DFT results

TaMo2C3 in P-6m2 was studied in DFT (r2SCAN), where its ΔEf equals -0.24 eV/atom.
Na4RaP2 in R-3m was studied in hybrid DFT (HSE06), where its calculated direct gap Eg,dir equals 1.355 eV.
Within DFT (LDA), NbSnPt2Se8 in P2/m is found to have a calculated energy gap of 0.00 eV.
AcCuTeO6 in P312 (sheared by +3.6% between the [11-20] and [0001] axes) was studied in MACE-MPA-0 (machine-learned potential), where its frequency of the lowest Γ-point optical mode (negative values denote imaginary frequencies) equals 81.43 cm^-1.
Within SevenNet-l3i5 (machine-learned potential), CrAu2 in P63/mmc (remark: not the ground state; doubtful: it relaxed to a cell whose proportions differ from the given one's by over 8%; without LO-TO splitting) is found to have a highest phonon wavenumber at q = 0 (without LO–TO splitting) of 273 cm^-1.
Sr2Sn4Te5S in C2/m was studied in DFT (r2SCAN), where its mean atomic volume equals 32.9 Å^3/atom.
Sr2AuIn3 in Cm was studied in HISS, where its mean atomic volume equals 28.2 Å^3/atom.
Ni3O4 in Cmmm was studied in DFT (r2SCAN) (remark: not the ground state; doubtful), where its average DOS within approximately ±0.4 eV of the Fermi level equals 0.823 states/eV per atom.
Within hybrid DFT (HSE06), In4GaP3As2 in R3m (+1.5% strain applied along the [11-20] axis) is found to have a calculated energy gap of 0.63 eV.
Zr2Si in I4/mcm was studied in HISS (remark: without LO-TO splitting), where its highest phonon wavenumber at q = 0 (without LO–TO splitting) equals 348 cm^-1.
Within HISS+SOC, Cd2Zn3S3Se2 in R3m is found to have a mean atomic volume of 22.9 Å^3/atom.
Within DFT-PBEsol, RuPt2AuAl2 in P-4m2 is found to have an average DOS within approximately ±0.2 eV of the Fermi level of 0.648 states/eV per atom, an elastic tensor component C11 of 168.2 GPa, an elastic tensor component C12 of 171.0 GPa, an elastic tensor component C13 of 159.3 GPa, an elastic tensor component C33 of 196.0 GPa and an elastic tensor component C44 of 45.66 GPa.
Within RPA@r2SCAN, V2NiSi2 in Immm is found to have a ΔEf of -0.46 eV/atom.
antiperovskite Mn3HgN in Pm-3m was studied in PET-OMat-S (machine-learned potential) (remark: not the ground state), where its ΔEf equals -0.14 eV/atom.
SrMgO2 in P4/nmm was studied in rigid-ion Morse (force field) (remark: doubtful: the cell is unstable against strain in DFT), where its elastic tensor component C11 equals -114.0 GPa, its elastic tensor component C12 equals 371.3 GPa, its elastic tensor component C13 equals 34.71 GPa, its elastic tensor component C33 equals 166.9 GPa and its elastic tensor component C44 equals 27.29 GPa.
Within HSE06+D3(BJ), TiTe2 in R-3m is found to have a calculated energy gap of 0.00 eV. Experimentally, TiTe2 (P-3m1) has a band gap of 0 eV (metallic, no gap).
AlGeO3 in P-31m was studied in DFT-PBEsol, where its frequency of the lowest Γ-point optical mode (negative values denote imaginary frequencies) equals 191.8 cm^-1, its mean high-frequency relative permittivity equals 3.588, its mean long-wavelength refractive index equals 1.894 and its birefringence Δn (ne − no) equals 0.107.
Hf2SnC in R3m was studied in DFT-PBEsol, where its average DOS within approximately ±0.2 eV of the Fermi level equals 0.352 states/eV per atom and its average Fermi velocity equals 6.194 10⁵ m/s.
Within SOGGA, Ga4BiAs3 in P-43m is found to have a calculated energy gap of 0.00 eV.
GaAl2BN4 in I-4 was studied in PET-OMat-S (machine-learned potential), where its G_Hill equals 146.0 GPa, its VRH Young's modulus equals 357.4 GPa, its elastic tensor component C11 equals 350.2 GPa, its elastic tensor component C12 equals 149.4 GPa, its elastic tensor component C13 equals 153.2 GPa and its elastic tensor component C33 equals 331.8 GPa.
Ag2CuTaTe4 in P-42m (at 6 GPa) was studied in r2SCANh, where its mean atomic volume equals 26.2 Å^3/atom.
Within DFT (LDA), LaAgSb in I41md is found to have an average DOS within approximately ±0.2 eV of the Fermi level of 0.691 states/eV per atom.
AuFeO2 in R-3m was studied in RPA@r2SCAN, where its ΔEf equals -1.03 eV/atom.
Within HSE06+D3(BJ), NICl in P-1 is found to have a calculated energy gap of 2.44 eV.